Computed values

Formula	Space group	Case	experiment	Functional	Remark	Result
MgCd₂Zn₃O₆	Cm	-	-	DFT (PBE)	-	E_f -1.45 eV atom⁻¹
CuPt-ordered Ga₂PAs(11-20) surface	-	film thickness 7.8 Å	-	PET-MAD-S 1.6 (machine-learned potential)	-	surface energy 0.74 J m-2
hcp Al	P63/mmc	-	Al (Fm-3m): volume = 16.41 Å³/atom (diffraction)	DFT-LDA	-	mean atomic volume 15.8 Å3/atom
Rh₃Si₂	P-3m1	point defect Fe_Rh (12-fold site), 1 in every 18 substituted	-	DFT (PBEsol)	-	density of electronic states g(E) within roughly 0.4 eV on either side of the Fermi level 0.283 states/eV per atom; near-EF spin polarization -16.58 %; net magnetic moment of the simulation cell (spin only) 1.239 Bohr magnetons; highest spin moment of any atom 1.214 Bohr magnetons
CaZn₂Sb₂(11-20) surface	P-3m1	film thickness 6.7 Å	-	DFT (PBEsol)	-	conduction band minimum below the vacuum level 3.18 eV
Ge₇Si	P3m1	point defect V_Ge× (site 2 of 7), 32-atom host supercell, Si-rich regime	-	DFT-LDA	doubtful	formation enthalpy 2.33 eV
InAl3O6	R3	Zn substituting for In, 1 in 4	-	PET-OMat-S+D3(BJ) (machine-learned potential)	-	substitutional energy 1.11 eV
TaNb₅P₆(010) surface	Imm2	film thickness 15.1 Å	-	DFT (r2SCAN)	doubtful: it includes the strain energy of another functional's geometry	surface energy 2.80 J m-2
Sb2S3	R-3m	sheet, 2 layers	-	PBE+D3	-	conduction band minimum below the vacuum level 5.30 eV
Sb3GaSe3STe2	-	sheet	-	r2SCAN+D3(BJ)	doubtful	ionisation energy 4.99 eV
NiCu	P4/nmm	-	-	DFT (PBE)	doubtful: it includes the strain energy of another functional's geometry	E_f 0.03 eV atom⁻¹
YSc2N3	P4/mmm	-	-	DFT (PBEsol)	-	length of lattice vector a 3.270 angstrom; c-axis lattice parameter 13.79 angstrom
Na₃Cl₂Br(110) surface	I4/mmm	film thickness 5.7 Å	-	DFT (r2SCAN)	-	ionisation energy 7.00 eV
MoAl₅(10-10) surface	P6₃22	film thickness 4.3 Å	-	DFT (PBE)	-	surface energy 1.82 J m-2
Al3BN4	P-43m	-	-	DFT (PBE)	-	ε∞ (isotropic average) 4.816
Ni₂MnIn(110) surface	Fm-3m	film thickness 8.4 Å	-	DFT (PBEsol)	-	net magnetization 1.08 μ_B/atom
Sn₂PtS₃Se₃	Cm	freestanding sheet, 2L	-	r2SCAN+rVV10	doubtful	ionisation energy 5.91 eV
In₃Sn	Cmmm	-	-	DFT (PBE)	-	length of lattice vector a 7.214 angstrom; b 9.068 angstrom; c-axis lattice parameter 3.379 angstrom; ρ_calc 6.958 g cm⁻³; nearest-neighbor distance averaged over all atoms 3.354 angstrom; average distance from In to its 12 nearest neighbors 3.400 angstrom
In2AlN3	Imm2	(010) surface, 15.2 Å film	-	DFT (PBEsol)	-	nearest-neighbor distance averaged over all atoms 1.972 angstrom; geometric slab thickness excluding atomic radii 13.37 angstrom; smallest interatomic separation 1.876 angstrom
LaCuSbO	P4/nmm	-	-	PW91	doubtful: it relaxed to a cell whose proportions differ from the given one's by over 8%	E_f -1.66 eV atom⁻¹
InAlAsSb(11-20) surface	R3m	film thickness 6.5 Å	-	optB88-vdW	-	calculated smallest direct gap 0.263 eV
Bi₄Sb₄Se₆Te₅S	Pm	-	-	PBE+D3(BJ)	-	ρ_calc 7.013 g cm⁻³; nearest-neighbor distance averaged over all atoms 2.930 angstrom; length of lattice vector a 7.230 angstrom; b 4.176 angstrom; c-axis lattice parameter 19.50 angstrom; interaxial angle β in the conventional cell 97.20 deg
In2PSb	-	(11-20) film, about 8 Å thick (on the ordered crystal's own axes), with N for the outermost P	-	DFT (PBE)	-	work function φ 4.25 eV
ilmenite-type MgSiO₃(0001) surface	-	film thickness 9.2 Å	-	DFT (PBE)	-	ionisation energy 5.11 eV